Within PBE+D3(BJ), MoTiTa₂S₈ (space group Pmm2, no. 25) is found to have a volume of 18 Å³/atom.
Ni₂Pt₃MnRu₂ (space group Cmmm, no. 65) was studied in LDA, where its density of states within about 0.2 eV of the Fermi level equals 1.515 states/eV per atom, its spin polarisation near the Fermi level equals -0.24 % and its largest spin moment on one atom equals 2.401 μB.
Ni₂CoSi₆ (space group I4/mmm, no. 139) (+2% uniaxial strain along [100]) was studied in PET-OMAD-S (machine-learned potential), where its volume equals 13 Å³/atom.
Ni₂Co₃Si₁₀ (space group I4/mmm, no. 139) was studied in PET-OMat-S (machine-learned potential), where its shear modulus (Hill average) equals 53.83 GPa, its Young's modulus (Hill average) equals 144.7 GPa, its elastic constant C11 equals 234.5 GPa, its elastic constant C12 equals 101.7 GPa, its elastic constant C13 equals 129.5 GPa and its elastic constant C33 equals 202.3 GPa.
Within PBEsol, an isolated sheet of Sc₂Se₃ is found to have an electron affinity of 4.6 eV.
Within LDA, ZnO (space group P42/mnm) is found to have a lattice constant a of 5.457 Å, a lattice constant c of 3.214 Å, a density of 5.647 g/cm³ and a mean distance to the nearest neighbour of 1.918 Å. When ZnO (hexagonal, P63mc) is measured, the density is 5.66 g/cm³.
NbH (space group I4/mmm) (-0.75% biaxial strain in the (001) plane) was studied in r²SCAN, where its lowest optical phonon at the zone centre (negative if imaginary) equals 216.9 cm⁻¹.
wurtzite GaN (space group P6₃mc, no. 186) (at 2.5 GPa) was studied in SevenNet-0 (machine-learned potential), where its lowest optical phonon at the zone centre (negative if imaginary) equals 134.0 cm⁻¹.
Within r²SCAN, TaNbN2 (space group Amm2) is found to have a calculated band gap of 0.0 eV.
Mn₂Er₂Ge₃ (space group Cmcm, no. 63) was studied in PBE, where its lattice constant a equals 4.084 Å, its lattice constant b equals 17.71 Å and its lattice constant c equals 7.054 Å.
CuFeSe2 (space group P3m1) (+0.75% biaxial strain in the (0001) plane) was studied in PBE, where its volume equals 22 Å³/atom. Measurements on unstrained CuFeSe2 (P-42c) find a volume of 21.12 Å³/atom (diffraction).
Within PBE, AlBaGe (space group P6̄m2, no. 187) (+1.5% biaxial strain in the (0001) plane) is found to have a density of states within about 0.2 eV of the Fermi level of 0.557 states/eV per atom, a mean Fermi velocity of 4.621 10⁵ m/s, an energy relative to the unstrained cell of 4.228 meV/atom and a mean in-plane stress, positive in tension of 1.538 GPa.
Cs2AgBiBr6 (space group P4/mmm) (P4/mmm order with 33% unlike pairs) was studied in PBE, where its volume equals 39 Å³/atom.
Within PBE, 6H-TiBaO₃ (-1% uniaxial strain along [1-100]) is found to have a lowest optical phonon at the zone centre (negative if imaginary) of -158.9 cm⁻¹.
Within rev-vdW-DF2, Ge₂BiSb₃Te₈ (space group R3m, no. 160) (+0.75% biaxial strain in the (0001) plane) is found to have an energy relative to the unstrained cell of 0.714 meV/atom and a mean in-plane stress, positive in tension of 0.503 GPa.
Within PBEsol, ZrTi3Si4 (space group Pm) is found to have a formation energy of -0.9 eV/atom.